DFT results

At the DFT (PBEsol) level, CsSnSb (P6<sub>3</sub>mc) shows a volume of 40 Å³ per atom.
Experimentally, C8H16N2O8S2 (P-1) at ambient pressure has a volume of 9.32 Å³/atom (295 K, diffraction). According to HSE06+D3, C<sub>8</sub>H<sub>16</sub>N<sub>2</sub>O<sub>8</sub>S<sub>2</sub> (P-1) (at 4.5 GPa) has a volume of 8 Å³ per atom.
According to rVV10, C6H12N2PdS4 (P-1) (at 4.5 GPa) has a directional harmonic mean hole mass ⟨1/m<sub>h</sub>*⟩⁻¹ of 2.100 m0.
At the optPBE-vdW level, InAl<sub>2</sub>B<sub>2</sub>Sb<sub>4</sub>P (Imm2) shows a directional harmonic mean hole mass ⟨1/m<sub>h</sub>*⟩⁻¹ of 0.161 m0.
When C14H14N4O4 (P-1) is measured, the volume is 9.93 Å³/atom (298 K, diffraction). At the r2SCAN+D3(BJ) level, C14H14N4O4 (P-1) shows a volume of 9 Å³ per atom.
According to B3PW91, Zn<sub>2</sub>Cd<sub>2</sub>SSe<sub>3</sub> (P-42<sub>1</sub>m) (on the lattice of Mg2Zn2SSe3) has a calculated lowest direct band-gap energy E<sub>dir</sub> of 2.422 eV and a 50th-percentile optical transition energy of 6.927 eV.
At the DFT (PBEsol) level, HgMg4Se2Te3 (R3m) (-1.6% uniaxial strain along [11-20]) shows an electron band mass of 0.11 m0.
At the r2SCAN+D3(BJ) level, C6H6N4O2 (P-1) (at 6 GPa) (remark: doubtful: the cell isn't fully relaxed) shows a calculated electronic band gap of 2.5 eV.
At the DFT (PBEsol) level, CdSn<sub>2</sub>Se<sub>3</sub> (I4/mmm) shows an average DOS within approximately ±0.2 eV of the Fermi level of 0.123 states/eV per atom.
At the r2SCAN+D3(BJ) level, La<sub>4</sub>PdCuZn<sub>2</sub> (P-6m2) shows a volume of 26 Å³ per atom.
According to DFT (r2SCAN), V<sub>2</sub>WSi<sub>6</sub> (C222) (+1% uniaxial strain along [001]) has a cell length a of 4.570 angstrom, a lattice parameter b of 7.889 angstrom, a c-axis length of 6.431 angstrom, a theoretical density of 6.505 g/cc, an average nearest-neighbor distance ⟨d<sub>NN</sub>⟩ of 2.491 angstrom and a shortest W–X distance (X in the first shell) of 2.563 angstrom.
At the TM level, Mg<sub>2</sub>Ni<sub>3</sub>Si Laves phase (-2% uniaxial strain along [0001]) shows a volume of 13 Å³ per atom.
According to BEEF-vdW, CaMgSb (I4/mmm) (-3% uniaxial strain along [001]) has an average DOS within approximately ±0.2 eV of the Fermi level of 0.238 states/eV per atom, a strain energy per atom of 6.847 meV/atom and a stress along the uniaxial loading direction (positive for tension) of -2.709 GPa.
At the r2SCAN+D3(BJ) level, C<sub>10</sub>H<sub>11</sub>NTe (P-1) (at 2 GPa) shows a longest C bond length in the first coordination shell of 1.412 angstrom and a volume strain ε<sub>V</sub> of -11.47 %.
At the ωB97X level, Ag<sub>4</sub>CdHgBr<sub>8</sub> (Amm2) shows a strong optical absorption onset E<sub>onset</sub> at 10 μm⁻¹ of 7.068 eV, a spectral reflectance at 589 nm of 6.321 %, a n(589 nm) of 1.672, an extinction coefficient k at 589 nm of 0.000, a n(193 nm) of 1.894 and an extinction coefficient k at 193 nm of 0.000.
According to r2SCAN+rVV10, ZrHf<sub>4</sub>Co (P4/mmm) has a volume of 20 Å³ per atom.
At the MACE-MPA-0 (machine-learned potential) level, Ta<sub>6</sub>FeBi<sub>2</sub> (P-62m) shows an enthalpy of formation of 0.2 eV atom⁻¹.
At the DFT (r2SCAN) level, Zr<sub>6</sub>AlSi (P-6m2) shows an average DOS within approximately ±0.2 eV of the Fermi level of 0.594 states/eV per atom.
At the DFT (PBEsol) level, Cu<sub>2</sub>C<sub>2</sub>N<sub>2</sub>TeSe (P3m1) shows an electron band mass of 0.41 m0.
At the DFT (PBEsol) level, In<sub>6</sub>GaN<sub>7</sub> (R3) (-2.4% uniaxial strain along [1-100]) shows a volume of 15 Å³ per atom.
According to MS2, Li<sub>2</sub>CdSiS<sub>2</sub>Se<sub>2</sub> (Cc) (remark: doubtful: it includes the strain energy of another functional's geometry) has a ΔE relative to the Fmm2 configuration of -1.299 meV/atom.
At the DFT (LDA) level, TiMoCN (R3m) (at 9 GPa) shows a volume of 9 Å³ per atom.
According to DFT (LDA), Zn<sub>2</sub>GeTe<sub>4</sub> (I-42m) has an enthalpy of formation of -0.1 eV atom⁻¹.
According to optB88-vdW, Zr2CoNiSb2 (P-4m2) has an average DOS within approximately ±0.2 eV of the Fermi level of 0.466 states/eV per atom.
At the DFT (r2SCAN) level, AgLi<sub>2</sub>AsTe<sub>4</sub> (I-42m) shows a directional harmonic mean hole mass ⟨1/m<sub>h</sub>*⟩⁻¹ of 0.391 m0.
According to rev-vdW-DF2, Sn<sub>4</sub>S<sub>4</sub>SeTe<sub>3</sub> (P3m1) has an enthalpy of formation of -0.3 eV atom⁻¹.
At the MS2 level, Ba<sub>2</sub>Mg<sub>4</sub>GaSn<sub>3</sub> (P-4m2) shows an average DOS within approximately ±0.2 eV of the Fermi level of 0.372 states/eV per atom.
At the rev-vdW-DF2 level, magnesium indium selenide (P-42m) shows a relative energy vs. the R-3m polymorph of 5.83 meV/atom.
According to HISS, Zr<sub>2</sub>CoPtCu<sub>2</sub>Ga<sub>2</sub> (P-4m2) has a calculated electronic band gap of 0.0 eV.
According to DFT (r2SCAN), Mn6In2N (P4/mmm) has an average DOS within approximately ±0.2 eV of the Fermi level of 0.600 states/eV per atom, a spin polarization near E<sub>F</sub> of -55.69 % and a maximum site-projected spin moment of 3.693 μ_B.
At the hybrid DFT (HSE06) level, NbMoPtAl5 (Pmm2) shows a volume of 15 Å³ per atom.
According to MACE-MPA-0 (machine-learned potential), TaNbCo3Al3 (P4mm) (+1% biaxial strain in the (001) plane) has a strain energy per atom of 1.350 meV/atom and a ⟨σ<sub>∥</sub>⟩ (tension positive) of 1.532 GPa.